First-principles data

As2 Cs1 Fe2 (I4/mmm) was studied in r²SCAN, where its crystal density equals 5.40 g/cc, its decomposition energy (negative if stable) equals -83 meV/atom and its cohesive energy of the solid equals 3.56 eV per atom. Cd1 Cs2 Ge1 Te4 (C2/c) (temperature: 300) was studied in Boltzmann equation in r²SCAN+rVV10, where its mode-averaged phonon linewidth normalized by frequency at 300 K in r2SCAN with van der Waals corrections equals 11.9 %. Within PBE0, hafnium titanate (I41/amd) (remark: without LO-TO splitting) is found to have a highest-frequency Γ mode without LO–TO splitting of 940 cm-1. Within r²SCAN, Fe2 Ir2 Si1 Ti2 Zn1 (P-4m2) is found to have a crystal density of 11.08 g/cc, a decomposition energy (negative if stable) of 75 meV/atom and a cohesive energy of the solid of 5.46 eV per atom. Within r²SCAN+U+rVV10, Al1 Ga1 Ni1 O4 (P4122) is found to have a highest magnetic moment on any atom of 1.68 μB, a μ0M of 0.00 T and an energy gain of the FM state over the most stable alternative spin configuration of -3 meV per magnetic atom. Within r²SCAN, the (10-11) surface of Ta2CN (P63/mmc) is found to have a surface energy σ of 2.69 J/m^2. Ge1 Si7 Ta4 (C2) was studied in GGA-PBEsol, where its magnetization M equals 0.00 μ_B/atom. Within r²SCAN, gallium tantalate (Cmmm) is found to have a shear modulus of 110 GPa and a Young's modulus E of 283 GPa. B1 O3 Rh1 (R-3c) was studied in HSE, where its magnetization M equals 0.00 μ_B/atom. Ta3C2H (R3m) was studied in r²SCAN, where its crystal density equals 14.36 g/cc, its decomposition energy (negative if stable) equals 29 meV/atom, its cohesive energy of the solid equals 7.49 eV per atom and its D(EF) equals 0.37 per eV per atom. Al9 Lu2 Rh3 (Cmcm) was studied in r²SCAN, from the Fermi surface, where its ⟨ωp⟩ equals 3.38 eV. Within r²SCAN, dititanium carbide (Fd-3m) is found to have a cell volume per atom of 13.3 Å³ per atom. B3 Be1 Cr1 O7 (R3m) was studied in r²SCAN+U, where its shear modulus equals 129 GPa and its Young's modulus E equals 325 GPa. Within Boltzmann equation in r²SCAN, beta-YDS (C2/m) (temperature: 300) is found to have a κl,avg at T = 300 K (r²SCAN) of 8.3 W/(m·K), a lowest directional κL at 300 K (r2SCAN, phonon BTE) of 6.22 W/(m·K), a lattice thermal conductivity anisotropy ratio κ_max/κ_min at 300 K (BTE, r2SCAN) of 1.69, a mean phonon Γ/ω at 300 K (r2SCAN BTE) of 1.71 % and a proportion of κL due to wave-like phonon tunnelling at 300 K (Boltzmann equation, r2SCAN) of 3.49 %. When Y2Si2O7 (C2/m) is measured, the thermal conductivity is 6.3 W/(m K) (polycrystal, 295 K, steady-state thermoreflectance). Within r²SCAN, O4 Ra1 Sc2 (C2/c) is found to have a K0 of 126 GPa. Ba2 Mg1 Pd6 (Fm-3m) was studied in r²SCAN, where its formation enthalpy equals -0.44 eV per atom. Within r²SCAN, Fe4 Mn1 Y1 (F-43m) is found to have a crystal density of 6.79 g/cc, a decomposition energy (negative if stable) of 116 meV/atom, a cohesive energy of the solid of 4.25 eV per atom and a D(EF) of 1.16 per eV per atom. As2 Ca2 Zn1 (Cmc21) was studied in r²SCAN, where its cell volume per atom equals 23.7 Å³ per atom. Within r²SCAN, Hf1 O4 Se1 (C2/c) is found to have an ε∞ of 3.56. Be1 P2 Si1 (P-4m2) was studied in r²SCAN, where its K0 equals 102 GPa. Within r²SCAN, C3 Zr4 (C2/c) (spin-orbit: if heavy) is found to have a phonon-limited resistivity at 300 K along the most conductive direction (r2SCAN, with any spin-orbit correction) of 19.06 micro-ohm cm, a r2SCAN electrical resistivity anisotropy ratio (max/min, including any SOC correction) of 1.56, a phonon contribution to the resistivity at 77 K from Ziman's formula with the r2SCAN functional and any spin-orbit coupling (SOC) correction of 1.63 micro-ohm cm, a phonon-limited TCR at 300 K (r2SCAN, including any SOC correction) of 0.478 % per K, an electron momentum relaxation time at 300 K (Drude model) of 21.2 fs and a plasma energy ħω_p (r2SCAN) of 3.12 eV. Within TASK, Ge1 Hg1 S4 Zn1 (I-4) is found to have a computed Eg,dir^TASK − Eg,fund^TASK of 0.05 eV. Cd1 Ga2 P4 Sn1 (I-4) (temperature: 300) was studied in r²SCAN+rVV10, where its r2SCAN-BTE phonon thermal conductivity at 300 K, maximised over all directions equals 27.32 W/(m·K), its isotopically pure average lattice thermal conductivity at 300 K (r2SCAN, BTE) equals 28.77 W/(m·K), its proportion of heat-carrying phonon scattering due to four-phonon interactions in an r2SCAN BTE calculation at 300 K equals 13.7 %, its phonon mean free path at 50% cumulative lattice thermal conductivity at 300 K (BTE, r2SCAN) equals 401.5 nm, its aa component of the lattice thermal conductivity tensor at 300 K (BTE with r2SCAN force constants) equals 27.32 W/(m·K) and its phonon thermal conductivity along b at 300 K from r²SCAN Boltzmann transport calculations equals 27.32 W/(m·K). Cd1 In1 (P4/nmm) was studied in G0W0@r²SCAN, where its G0W0 quasiparticle lifetime of electrons 2 eV above the Fermi level equals 12.7 fs, its electron inelastic mean free path λ at 2 eV in the G0W0 approximation equals 19.5 nm, its electron inelastic mean free path λ at 5 eV in the G0W0 approximation equals 4.2 nm, its τh at 2 eV (G₀W₀) equals 11.4 fs and its inelastic scattering length of holes at 2 eV in the G0W0 approximation equals 15.3 nm.